Calculated properties

Calculations on InGaAlN$_3$ (space group #156) with HSE06@PBE yield a calculated widest band gap in the vicinity of the Fermi level of 1.605 eV and a calculated gap between the highest occupied and lowest unoccupied levels of 1.605 eV.
With DFT (PBEsol), we obtain for N substituting for O (next to 2 Ru) in Sr2TiRuO6 (space group P4/mmm) (8.33% N) a lattice parameter a of 5.546 Å, a lattice constant c of 3.849 Å, a ⟨d$_{NN}$⟩ (dopant site, 2-fold coordination) of 1.769 Å and a relative change in volume per atom of 0.278 %.
Calculations on a neutral Al-on-In antisite defect (6-fold site) in ScIn$_2$AlO$_6$ (space group #8) (vs. pure elements, 30 atoms/cell) with SevenNet-l3i5+D3(BJ) (machine-learned potential) yield a formation energy E$_f$ of -3.05 eV.
With MACE-MPA-0 (machine-learned potential), we obtain for a neutral vacant Ge site (site 1 of 2) in CuGaGe$_2$O$_6$ (space group #146) (vs. pure elements, 40 atoms/cell) a formation energy E$_f$ of 1.45 eV.
With DFT (PBE), we obtain for Ta$_2$VC$_3$ (001) (space group #71) (9.3 Å thin film) a calculated bandgap of 0.00 eV.
With DFT (PBE), we obtain for fct PtFe (110) (5.7 Å thin film) a DOS within ~0.2 eV of E$_F$ of 0.982 states/eV per atom, a DOS spin polarization near E$_F$ of -51.76 % and a maximum local spin moment of 3.151 μB.
With DFT (PBEsol), we obtain for Al$_6$AsP$_3$Sb$_2$ (space group #5) a CBM effective mass of 0.32 m_0.
With DFT (PBEsol), we obtain for beta-K$_2$Hg$_3$Ge$_2$S$_8$ a lattice parameter a of 9.643 Å, a unit cell dimension b of 8.315 Å, a lattice constant c of 9.652 Å and a lattice parameter β (conventional cell) of 94.33 deg. Experiment gives it a = 9.595, b = 8.361, c = 9.664 Å (single crystal, 293 K, single-crystal X-ray diffraction, on the paper's own axes).